Calculated properties

Crystal, Symmetry, Theory, V/N [Å3/atom], experiment
RbSb, P212121, DFT-r2SCAN, 43.5, volume = 42.17 Å³/atom (diffraction)
CuCaP2O7, "P21/c, monoclinic", BLYP, 12.8, volume = 11.77 Å³/atom (diffraction)
In4Te3, Pnnm, DFT (LDA), 30.1, volume = 31.62 Å³/atom (diffraction)
cubic ZrO2, "Fm-3m, cubic", MS2, 10.9, volume = 11.34 Å³/atom (diffraction)
half-Heusler TiNiSn, F-43m, BEEF-vdW, 17.8, volume = 17.47 Å³/atom (diffraction)
Cd2SrSb2, "P-3m1, trigonal", PBE+D3, 29.8, volume = 30.04 Å³/atom (diffraction)
In3La, "Pm-3m, cubic", revPBE, 28.3, -
alpha-GeS, -, r²SCAN-L, 22.4, volume = 20.54 Å³/atom (diffraction)
Tl3TaS4, I-43m, rVV10, 29.1, volume = 28.20 Å³/atom (diffraction)
B2 AlCo, -, rev-vdW-DF2, 11.4, -
MnCoNiLi3O6, "C2, monoclinic", DFT-PBEsol, 8.2, -
Mo2BC, "Cmcm, orthorhombic", HSE06+D3, 9.8, -
HgBaS2, "Pmc21, orthorhombic", r²SCAN-L, 28.4, "volume = 27.86 Å³/atom (296 K, diffraction)"
W2YbLiO8, "P2/c, monoclinic", r²SCAN+D4, 11.8, volume = 11.82 Å³/atom (diffraction)
FeGeO6H6, "P1, triclinic", "PBEsol, at 300 K with vibrations, on the crystal relaxed again in that", 7.4, -
chalcopyrite InCuTe2, -, optB88-vdW, 31.2, volume = 29.33 Å³/atom (diffraction)
MgCu2-type Al2Sc, -, DFT-HSE06, 18.1, -
γ-Ge3N4, Fd-3m, rVV10, 10.5, -
KBO2, "R-3c, rhombohedral", revPBE, 16.1, volume = 14.37 Å³/atom (diffraction)
EuCd2P2, P-3m1, r²SCAN+rVV10, 22.8, -
GdPt, Pnma, DFT-r2SCAN, 22.6, volume = 22.25 Å³/atom (diffraction)
olivine-type Al2BeO4, -, RPBE, 8.6, volume = 8.14 Å³/atom (diffraction)
NaB15, Imma, DFT-HSE06, 7.8, volume = 7.92 Å³/atom (diffraction)
ZrPd, Cmcm, DFT-PBEsol, 18.5, -